| formula | symmetry | case | theory | remark | result | observed |
|---|---|---|---|---|---|---|
| tetragonal Cu4Ga | I-42m | - | BEEF-vdW | - | calculated electronic band gap 0.00 eV | - |
| tetragonal C5TaTi4 | I4/m | - | WC | - | density of states within about 0.2 eV of the Fermi energy 0.226 states/eV per atom | - |
| Ni5PdGe3 | Amm2 | - | r2SCAN | doubtful: it relaxed to a cell whose proportions differ from the given one's by over 8% | formation enthalpy -0.31 eV/atom | - |
| monoclinic GdKSSe | P2/m | - | r2SCAN | without LO-TO splitting | highest-frequency Γ mode without LO–TO splitting 242 cm-1 | - |
| monoclinic La8S3Sb2Sc2Se | C2/m | - | LDA | - | density of states within about 0.4 eV of the Fermi energy 1.086 states/eV per atom | - |
| triclinic CaCs2O4Sn | P-1 | ordered P-1 structure | HSE06 | - | atomic volume 17.4 Å^3/atom | - |
| B20 CoGe | P213 | -1.2% biaxial strain in the (001) plane | vdW-DF2 | - | atomic volume 14.0 Å^3/atom | - |
| tetragonal FeMnNiPt | P4mm | - | LDA | not the ground state | density of states within about 0.2 eV of the Fermi energy 1.393 states/eV per atom; average Fermi velocity 2.097 10⁵ m/s; spin polarization near EF -56.38 %; maximum site-projected spin moment 3.228 Bohr magnetons | - |
| monoclinic AlMg2NaS3Se | Cm | - | r2SCAN | - | atomic volume 23.4 Å^3/atom | - |
| monoclinic HfMo4O16Zr | C2 | under biaxial strain of +1% in the (001) plane | AM05 | - | calculated Eg^dir 2.874 eV | - |
| trigonal HfNScTi | P-3m1 | - | LDA | - | density of states within about 0.2 eV of the Fermi energy 0.752 states/eV per atom | - |
| orthorhombic As2GaIn4P3 | Imm2 | - | r²SCAN50 | - | calculated electronic band gap 3.07 eV | - |
| U2Mn3Si | P63/mmc | - | PBEsol | doubtful | crystallographic density Dx 13.07 g cm⁻³; average nearest-neighbor distance 2.505 Å; unit cell dimension a 5.053 Å; unit-cell edge length c 7.688 Å; average distance from the Mn site to its 12 nearest neighbors 2.681 Å | - |
| rhombohedral C3Ge4NbSi6 | R3m | - | PET-MAD-S 1.6 (machine-learned potential) | - | elastic constant C44 40.78 GPa; ν (Hill average) 0.303; longitudinal sound speed in the polycrystalline material 6.569 km/s; polycrystalline transverse sound velocity 3.490 km/s; ΘD (elastic) 454.7 K | - |
| cation-ordered rock salt lithium orthoniobate | - | - | SevenNet-0 (machine-learned potential) | - | atomic volume 9.7 Å^3/atom | volume 9.30 Å³/atom (295 K, diffraction) |
| chalcopyrite copper indium sulfide | I-42d | - | HSE06 | - | calculated electronic band gap 1.21 eV | band gap 1.55 eV (bulk) |
| tetragonal MnAl (manganese aluminum) | P4/mmm | -2.25% uniaxial strain parallel to [001] | LDA | - | atomic volume 12.2 Å^3/atom | - |
| In2Te | Fmm2 | - | PBEsol | - | density of states within about 0.2 eV of the Fermi energy 0.374 states/eV per atom; average Fermi velocity 7.702 10⁵ m/s | - |
| monoclinic As2Ni3Te2 | C2/m | - | r2SCAN | - | atomic volume 17.6 Å^3/atom | - |
| Sb4Te3 | R-3m | -2.25% biaxial strain in the (0001) plane, other dimensions held | SevenNet-l3i5+D3(BJ) (machine-learned potential) | - | elastic strain energy 9.644 meV atom⁻¹; average in-plane stress (tensile positive) -2.331 GPa | - |
| hexagonal CrPPd | P-62m | all spins aligned parallel | HSE06 | - | density of states within about 0.2 eV of the Fermi energy 0.131 states/eV per atom; spin polarization near EF -14.53 %; maximum site-projected spin moment 3.328 Bohr magnetons | - |
| Mo5Ge3 | I4/mcm | +0.75% uniaxial strain along [001] | r2SCAN | - | atomic volume 15.1 Å^3/atom | - |
| orthorhombic As2Ga2NSb | Imm2 | - | mBEEF | - | atomic volume 20.8 Å^3/atom | - |
| Ta3Au5 | P4/mmm | - | r2SCAN | - | crystallographic density Dx 18.11 g cm⁻³; average nearest-neighbor distance 2.824 Å; unit cell dimension a 3.496 Å; unit-cell edge length c 11.46 Å; average distance from the Ta site to its 10 nearest neighbors 2.855 Å | - |
| rhombohedral C2GaKO6 | R-3 | - | PBEsol | - | median optical transition energy 11.33 eV | - |
| AsSI | P-1 | - | MN15 | - | calculated electronic band gap 3.34 eV | - |
| tetragonal AlGaMn2 | P4/mmm | keeping the Mn2CuGa lattice | r2SCAN | - | calculated electronic band gap 0.00 eV | - |
| Ag4Cd2SnGeS8 | Pm | at 4.5 GPa | r2SCAN | - | maximum first-shell Ag–neighbour separation r_max 2.539 Å; relative volume variation -6.687 % | - |
| Co5GaC2 | Immm | - | r2SCAN | doubtful: it relaxed to a cell whose proportions differ from the given one's by over 8% | total magnetic moment per atom 0.00 Bohr magnetons per atom | - |
| Pb2CdSn3S6 | C2/m | - | WC | doubtful | me* 0.16 m_e | - |
| monoclinic MoO8WZr | Cm | at 6 GPa | PBEsol | - | crystallographic density Dx 5.982 g cm⁻³; average nearest-neighbor distance 1.798 Å; min. Zr–1NN distance 2.034 Å; maximum first-shell Zr–neighbour separation r_max 2.095 Å; relative volume variation -23.82 % | - |
| MgZnGa2Al2O8 | Imm2 | - | GW (G0W0@r²SCAN) | - | calculated Eg^dir 6.147 eV; median optical transition energy 14.11 eV | - |